Simulation summary

tetragonal Zr4FePd (No. 123) was studied in r²SCAN+rVV10, where its N(E) within ~0.2 eV of EF equals 0.953 states/eV per atom, its spin polarisation in the vicinity of the Fermi level equals -26.62 % and its maximum site-projected spin moment equals 1.828 Bohr magnetons.
When TaC (Fm-3m) is measured, the plasma energy is 7.9 eV (fit to optical phase data). rock-salt TaC (Fm-3m) was studied in r²SCAN, where its N(E) within ~0.2 eV of EF equals 0.300 states/eV per atom, its average electron speed at the Fermi level equals 9.977 10⁵ m/s, its directionally averaged bare plasma frequency equals 8.450 eV and its mean ρ0 × λ over crystal directions equals 6.989 10⁻¹⁶ Ω m².
orthorhombic BaCa (No. 65) (on the lattice of BaSr) was studied in PBEsol (remark: without LO-TO splitting), where its highest phonon wavenumber at q = 0 (without LO–TO splitting) equals 99 cm^-1.
orthorhombic W2TiMoSe8 (No. 25) (+1.5% shear strain between [010] and [100]) was studied in LDA, where its N(E) within ~0.4 eV of EF equals 0.355 states/eV per atom.
Within PBEsol, orthorhombic BaCdF4 (No. 63) is found to have a minimum optical phonon frequency ω_min at the Γ point (imaginary modes negative) of -101.3 cm^-1, a one-third of the trace of the high-frequency dielectric tensor of 2.464 and a direction-averaged n(0) of 1.570.
Within rMS-RPBEl, Mg2ZnNi (P4/mmm) is found to have a N(E) within ~0.2 eV of EF of 0.409 states/eV per atom.
CdZnSi2P4 (I-4) was studied in PBEsol, where its CBM effective mass equals 0.46 m₀.
Within HISS, hexagonal SrPdP (No. 187) is found to have an incompressibility of 82 GPa.